Computed values

Formula	Space group	Case	Method	Remark	Magnetic moment [μB per atom]	experimental value
CrCo2PdN	P4/mmm	-	MGGAC	-	1.33	-
CrSeBr (chromium selenide bromide)	C2/m, #12	spins up-up-down	DFT (LDA)	-	0.33	-
Cu₂Ni₂TeO₆	C2/m, #12	-	DFT (PBEsol)	-	0.35	-
TiVS4	P-3m1	on the lattice of HfVS4	HSE06+D3(BJ)	-	0.17	-
Sc2NiGaO6	R3	-	DFT (r2SCAN)	-	0.10	-
TiReFe₄ intermetallic	F4̄3m, #216	-	WC	-	1.06	-
Mn3IrRhSe8	Cm	at 4 GPa	DFT (LDA)	not the ground state	0.49	-
Mn2FePd6	Fmmm	+3% shear strain between [100] and [010]	DFT (r2SCAN)	not the ground state	1.48	-
DyRu₂BP	Cmcm, #63	-	DFT (r2SCAN)	-	0.98	-
tantalum manganese oxide (Ta₃MnO₈)	Cm, #8	on the lattice of V3MnO8	HISS	-	0.33	-
manganese vanadium selenide (MnVSe₃)	P2₁/m, #11	+2.25% biaxial strain in the (001) plane, other dimensions held	HSE12s	-	0.00	-
L12 Fe₃Ga	-	+0.75% uniaxial strain along [111]	DFT (r2SCAN)	-	1.82	-
Mn₂Pt₁₀AsP	I4/mmm, #139	spins alternating (101) planes	rMS-RPBEl	-	0.00	-
GdC₂ (gadolinium dicarbide)	C2/c, #15	-	DFT (r2SCAN)	-	2.33	-
Co₂Ag₂Cu intermetallic	R3m, #160	-	DFT (PBEsol)	-	0.65	-
VClBr₃	Pmn2₁, #31	-	r²SCAN+D3(BJ)	-	0.20	-
MnIr3Al2	P4/mmm	-	N12	not the ground state	0.70	-
calcium cobalt nickel germanide (CaCoNiGe₂)	I4̄m2, #119	-2% biaxial strain in the (001) plane	HSEsol	-	0.23	-
titanium chromium nitride (Ti₂CrN)	P6₃/mmc, #194	-	hybrid DFT (HSE06)	-	0.63	-
Fe₃GeTe₂ (FGT)	P6₃/mmc, #194	-	rVV10+SOC	-	1.04	saturation moment per atom = 0.7391 μB (2 K, vibrating-sample magnetometry)
magnesium vanadium oxide (Mg₂VO₃)	Immm, #71	-	DFT (PBEsol)	-	0.00	-
Er2SbSe	R-3m	on the lattice of Sc2SbSe	BEEF-vdW	-	1.24	-
FeCo₅Ga₂ intermetallic	I4/mmm, #139	+2% uniaxial strain along [100]	DFT (PBEsol)	-	1.14	-
wolframite-type manganese molybdate	P2/c, #13	-	r²SCAN+SOC	-	0.83	-